Simulation summary

Q: What does PBEsol give for BaPbHgO2Cl2 (Cm)?
A: The volume is 22.8 Å³/atom.

Task: estimate the PET-MAD-S 1.6 (machine-learned potential) result for AuZn5 (#189).
Answer: volume 14.6 Å³/atom

Q: What does GFN1-xTB (tight binding) give for In4AlP4Sb (#44)?
A: The volume is 26.4 Å³/atom.

Q: What does PET-OMat-S (machine-learned potential) give for Hf2Ti2IrCu (P4/mmm) (-2.4% biaxial strain in the (001) plane)?
A: The volume is 16.8 Å³/atom.

Task: estimate the WC result for perovskite KZnF3 (Pm-3m).
Answer: volume 13.3 Å³/atom
Measurements on it find a volume of 13.29 Å³/atom (diffraction).

Q: What does rigid-ion Morse (force field) give for ZnO (#156)?
A: The volume is 11.6 Å³/atom.
Measurements on ZnO (P63mc) find a volume of 11.90 Å³/atom (293 K, diffraction).

Task: estimate the r2SCAN result for ordered Cd0.25Zn0.75O (#115) (-0.75% (001) biaxial strain).
Answer: volume 12.8 Å³/atom

Task: estimate the CHGNet 0.3.0 (machine-learned potential) result for Ir3Cd7 (#229) (-1% (111) biaxial strain).
Answer: volume 20.8 Å³/atom

Task: estimate the r2SCAN result for Ag2MgCl2Br2 (Cmmm).
Answer: volume 24.8 Å³/atom

Q: What does LDA give for KAlO2 (Pbca) (-1.6% biaxial strain in the (001) plane)?
A: The volume is 13.3 Å³/atom.
When unstrained KAlO2 (Pbca) is measured, the volume is 14.35 Å³/atom (300 K, diffraction).

Task: estimate the r2SCAN result for CdRuGa (Cmcm) (remark: doubtful).
Answer: volume 17.3 Å³/atom

Q: What does mBEEF give for Mg4Bi2O (#139)?
A: The volume is 20.1 Å³/atom.